{"formula": "CoIrYSi₂", "sg": "#119", "xc": "PBEsol+DMFT", "calculated band gap [eV]": 0.00}
{"formula": "Sr₄Sb₂O", "sg": "#107", "case": "uniaxially strained by -2% along [001]", "xc": "HSE06", "calculated band gap [eV]": 1.48}
{"formula": "SnIrSe₄", "sg": "#12", "case": "biaxial ε∥ = +0.8%, (100) plane", "xc": "HSE06+D3(BJ)", "calculated band gap [eV]": 0.00}
{"formula": "ordered AlSb₀.₅As₀.₅", "sg": "#123", "case": "uniaxially strained by +2.4% along [110]", "xc": "r2SCAN+SOC", "density of states within about 0.2 eV of the Fermi level [states/eV per atom]": 0.467, "mean Fermi velocity [10⁵ m/s]": 6.163, "uniaxial stress, positive in tension [GPa]": 2.617}
{"formula": "Si2Ge3C", "sg": "Imm2", "case": "at 20 GPa", "xc": "PBEsol", "lowest optical phonon at the zone centre (negative if imaginary) [cm⁻¹]": 42.46}
{"formula": "In₂CaSi₂", "sg": "#12", "xc": "r2SCAN", "density of states within about 0.4 eV of the Fermi level [states/eV per atom]": 0.127, "highest zone-centre vibration of the computed cell [cm⁻¹]": 311.9}
{"formula": "ZrTa2SiC2", "sg": "P63mc", "xc": "PBEsol", "bulk modulus [GPa]": 229}
{"formula": "Sc3Mn2Pd", "sg": "P4/mmm", "xc": "PBEsol", "volume [Å³ per atom]": 16.3}
{"formula": "RbNa2OCl", "sg": "P4/mbm", "xc": "HSE06", "density [g/cm³]": 2.603, "mean distance to the nearest neighbour [Å]": 2.578, "lattice constant a [Å]": 6.438, "lattice constant c [Å]": 5.631, "mean distance from the Na site to its 2 nearest neighbours [Å]": 2.285}
{"formula": "HgZn₂Ge₃As₆", "sg": "#5", "xc": "PBEsol", "formation energy [eV per atom]": -0.03}
{"formula": "Co7Al", "sg": "Fm-3m", "xc": "r2SCAN", "volume [Å³ per atom]": 11.1}
{"formula": "aluminum nitride (AlN)", "sg": "#194", "expt.": "AlN (P63mc): volume 10.43 Å³/atom (diffraction)", "xc": "LDA", "volume [Å³ per atom]": 8.3}
{"formula": "Zn₂AgSc", "sg": "#225", "xc": "LDA", "volume [Å³ per atom]": 15.3}
{"formula": "Rh₆TiV", "sg": "#123", "xc": "r2SCAN", "density [g/cm³]": 10.87, "mean distance to the nearest neighbour [Å]": 2.664, "lattice constant a [Å]": 5.369, "lattice constant c [Å]": 3.797, "mean distance from the Ti site to its 12 nearest neighbours [Å]": 2.697}
{"formula": "Al₅P₂As₂Bi", "sg": "#160", "xc": "r2SCAN", "density of states within about 0.2 eV of the Fermi level [states/eV per atom]": 0.045}
{"formula": "wurtzite ZnO", "sg": "P63mc", "case": "-2% biaxial strain in the (10-10) plane", "expt.": "unstrained ZnO (P63mc): volume 11.90 Å³/atom (298 K, diffraction)", "xc": "PBEsol", "volume [Å³ per atom]": 11.6}